Computed values

Calculations on CsCl-type HoRh with rVV10 yield a V/N of 20 Å³/atom. Experimentally, it has a volume of 19.44 Å³/atom (diffraction).

Calculations on siderite (FeCO$_{3}$) with LDA yield a C$_{33}$ of 155 GPa, a C$_{44}$ of 54.9 GPa and a C$_{66}$ of 71.6 GPa. As measured, FeCO3 (R-3c) has a C33 of 125 GPa (by Brillouin spectroscopy), a C44 of 41 GPa (by Brillouin spectroscopy) and a C66 of 59 GPa (give or take 3, by Brillouin spectroscopy).

With LAK, we obtain for PrRu4P12 [Im-3, cubic] a ΔH$_{f}$ of -0.6 eV per atom.

With r2SCAN, we obtain for LaB$_{4}$ [P4/mbm] a cohesion energy of 6.35 eV per atom.

Calculations on rock-salt EuS [Fm-3m] with r2SCAN yield a C$_{33}$ of 141 GPa, a C$_{44}$ of 29.9 GPa and a C$_{66}$ of 29.9 GPa. In the lab, it shows a C44 of 27.3 GPa (NaCl type, single crystal).

With LDA, we obtain for 2H-WSe$_{2}$ a unit cell dimension a of 3.250 Å and a unit-cell parameter c of 12.818 Å. In the lab, it shows a = 3.29, c = 12.95 Å (hexagonal).

Calculations on TlBiS$_{2}$ [R$\bar{3}$m] with optB86b-vdW yield a ΔH$_{f}$ of -0.5 eV per atom.

Calculations on BaZnP$_{2}$O$_{7}$ [P$\bar{1}$] with HSEsol yield a calculated minimum vertical gap between the valence and conduction bands of 6.55 eV.